Simulation summary

Calculations on the (11-20) surface of PbSnO3 (R-3) (5.5 Å film) with r²SCAN yield an E_vac − E_CBM of 3.32 eV.
Calculations on a (0001)-oriented surface of hexagonal Ti₄Co₃ (No. 176) (slab thickness = 6.3 Å) with vdW-DF-cx (remark: doubtful: it includes the strain energy of another functional's geometry) yield an E_surf of 2.54 J/m².
Calculations on a neutral Hf-on-Zn antisite in HfPt9Zn2 (P4/mmm) (24-atom cell, from the pure elements) with HSE (remark: doubtful: it includes the strain energy of another functional's geometry) yield an energy of formation of -3.37 eV.
Calculations on an Ag atom occupying a Ta lattice site in tetragonal Ta₂VO₆ (No. 136) (on 1 of 8 sublattice sites) with r²SCAN (remark: not the ground state) yield a cell length a of 4.745 Å, a c-axis lattice parameter of 9.232 Å, a mean distance between the dopant and its 6 nearest neighbours of 2.286 Å and a relative variation of the volume per atom of -0.231 %.
Calculations on monoclinic Sn₂SeS (No. 6) with GGA-PBEsol yield a median optical transition energy E_med of 2.186 eV.
Calculations on a Mg atom occupying a Si lattice site (site 3 of 7) in 21R-carborundum (3.57% Mg doping) with DD-RSH-CAM (remark: doubtful: the moment doesn't fit the electron count, so bands are partly filled on this k-mesh) yield a total magnetic moment per cell of 1 μB and a largest local spin magnetic moment μ_spin of 0.157 μB.
Calculations on tetragonal CoNbGe₂ (No. 129) with GGA-PBEsol yield a theoretical bandgap energy of 0.00 eV.
Calculations on neutral H at an interstitial site in trigonal ScCu₈Sn₃ (No. 156) (cell size N_atoms = 36) with HSE yield an electronic density of states near the Fermi level (within about 0.4 eV) of 0.267 states/eV per atom.
Calculations on a neutral vacant Al site (site 2 of 2) in trigonal GaAl₂N₃ (No. 157) (cell size N_atoms = 36) with r2SCAN+D4 yield a total magnetic moment per cell of 3 μB and a largest local spin magnetic moment μ_spin of 0.488 μB.
With HSE, we obtain for the (11-20) surface of CaZnGe (P63/mmc) (4.2 Å film) a theoretical bandgap energy of 0.27 eV.
Experiment gives WB2 (P63/mmc) a band gap of 0 eV (metallic, no gap). Calculations on AlB2-type tungsten diboride with LDA (VWN) yield a theoretical bandgap energy of 0.00 eV.
Calculations on As substituting for C in Sc4C3 (I-43d) (1 in 12) with r2SCAN+D3(BJ)-ATM (remark: doubtful) yield a total magnetic moment per cell of 0.311 μB and a largest local spin magnetic moment μ_spin of 0.025 μB.
With r²SCAN, we obtain for a (0 1 0)-oriented surface of monoclinic Au₉Sn (No. 12) (slab thickness = 6.2 Å) an average distance from each atom to its closest neighbor of 2.858 Å, a height difference between the highest and lowest nuclei in the film of 4.379 Å and a shortest nearest-neighbor distance of 2.826 Å.
Calculations on a Sb atom occupying a Po lattice site (site 2 of 2) in hexagonal Cs₃PoSe (No. 174) (on 1 of 6 sublattice sites) with PBE0 yield a theoretical HOMO-LUMO gap of 1.717 eV, a total magnetic moment per cell of 1 μB and a largest local spin magnetic moment μ_spin of 0.451 μB.
With r²SCAN, we obtain for monoclinic HfPtSi (No. 11) a cell length a of 6.558 Å, a unit cell dimension b of 3.915 Å, a c-axis lattice parameter of 11.24 Å, a ρ_calc of 13.86 g cm⁻³, an average distance from each atom to its closest neighbor of 2.548 Å and an interaxial angle β in the conventional cell of 90.17 degrees.
Calculations on a neutral vacant In site in cubic Fe₆ZnInN₂ (No. 225) (40-atom supercell, referenced to the pure elements) with GGA-PBEsol yield an energy of formation of 1.77 eV.